Computed values

When the zirconium palladium nickel silicide ZrPdNi2Si4 (Pm, monoclinic) (+4.5% biaxial strain in the (001) plane, other dimensions held) is calculated with PBE, the calculated band gap is 0.00 eV.
We ran GW (G0W0 from PBE) on cubic perovskite YAlO3 (Pm-3m) and found that its calculated band gap is 4.64 eV.
We ran r2SCAN on AsIn4P3 (Cm, monoclinic) (+1% biaxial strain in the (010) plane, other dimensions held) and found that its calculated band gap is 0.64 eV.
We ran HSE06 on the magnesium manganese telluride MgMn3Te4 (P-4m2, tetragonal) and found that its calculated band gap is 2.83 eV.
When the potassium lithium tantalum oxide KLiTa2O6 (C2, monoclinic) is calculated with r2SCAN, the calculated band gap is 4.75 eV.
We ran LDA on the aluminum indium arsenide AlIn3As4 (P-43m, cubic) (+4.5% shear strain between [110] and [001]) (remark: doubtful: the gap is so narrow that the bands may be crossed or inverted) and found that its calculated band gap is 0.08 eV.
When GeSc2Se2Te2 (I-4m2, tetragonal) (+1.5% biaxial strain in the (001) plane) is calculated with revPBE, the calculated band gap is 0.20 eV.
We ran HSE06@PBE on GeO8Si3 (C2, monoclinic) (+2% biaxial strain in the (001) plane) and found that its calculated band gap is 6.76 eV.
When BiO4Sb (Cmmm, orthorhombic) is calculated with vdW-DF-cx, the calculated band gap is 0.50 eV.
We ran PW91 on AgCuAl intermetallic (P3m1, trigonal) and found that its calculated band gap is 0.00 eV.
We ran r2SCAN on GeN8Si5 (I-4, tetragonal) and found that its calculated band gap is 4.25 eV.
We ran HSE06@PBE on the barium strontium hafnium oxide BaSrHf2O6 (P4/mmm, tetragonal) and found that its calculated band gap is 5.39 eV.
When AgBiO2 (P4mm) (at 3 GPa) is calculated with HSE06, the calculated band gap is 0.73 eV.
We ran PBEsol on the hafnium tantalum zirconium silicide HfTa2ZrSi4 (Pmm2, orthorhombic) (+2% biaxial strain in the (001) plane) and found that its calculated band gap is 0.00 eV.
We ran PBEsol on the cadmium magnesium sulfide CdMgS2 (R3m, rhombohedral) and found that its calculated band gap is 1.72 eV.
We ran LDA on Pb5STe4 (C2/m) and found that its calculated band gap is 0.45 eV.
When Ge3Pd4Si (Pm, monoclinic) (at 20 GPa) is calculated with LDA, the calculated band gap is 0.00 eV.
We ran PBE on the platinum palladium telluride PtPdTe4 (C2/m, monoclinic) and found that its calculated band gap is 0.00 eV.
When GaPb (R-3m) is calculated with optB86b-vdW, the calculated band gap is 0.00 eV.
We ran PBEsol on the indium aluminum arsenide In4AlAs5 (R3m, rhombohedral) (on the lattice of In4AlP5) and found that its calculated band gap is 0.47 eV.
We ran B3LYP on NaLiCl2 (P4/mmm) and found that its calculated band gap is 7.17 eV.
We ran PBEsol on Ba2ScNbO6 (P4/mmm) (-2% biaxial strain in the (001) plane) and found that its calculated band gap is 0.50 eV.
We ran LDA on YCuCoP2 (I-4m2) (-4.5% uniaxial strain along [001], other dimensions held) and found that its calculated band gap is 0.00 eV.
Experimentally, PdSe2 (Pbca) has a band gap of 0.4 eV (powder, resistivity). We ran LDA on the palladium selenide PdSe2 (P6_3/mmc, hexagonal) and found that its calculated band gap is 0.00 eV.
We ran r²SCAN+rVV10 on the tin hafnium oxide SnHfO3 (R-3, rhombohedral) (-1.5% biaxial strain in the (0001) plane) and found that its calculated band gap is 2.25 eV.
When the potassium tungsten oxide K2WO4 (C2/m, monoclinic) (at 6 GPa) is calculated with r²SCANh, the calculated band gap is 6.35 eV.
Experimentally, unstrained NaBr (NaCl structure, Fm-3m) has a band gap of 7.5 eV. When NaBr (Fm-3m) (on the lattice of NaCl) is calculated with PBEsol, the calculated band gap is 4.64 eV.
When HfTiGe2O8 (Immm) is calculated with PBE, the calculated band gap is 1.45 eV.
When the gold aluminum chloride AuAlCl4 (C2/m, monoclinic) (at 2 GPa) is calculated with GLLB-SC, the calculated band gap is 2.94 eV.
Experiment gives SrTiO3 (Pm-3m) a band gap of 3.2 eV (bulk). We ran PBEsol on the strontium titanium oxide SrTiO3 (R3m, rhombohedral) and found that its calculated band gap is 2.11 eV.
When C2GeSi (R3m, rhombohedral) (+1% biaxial strain in the (11-20) plane, other dimensions held) is calculated with optB88-vdW, the calculated band gap is 1.63 eV.
In experiments on FO2Ta (Pm-3m), the optical gap is 4.1 eV (powder, diffuse reflectance). When FO2Ta (P4/mmm, tetragonal) is calculated with GW (G0W0 from PBE), the calculated band gap is 3.14 eV.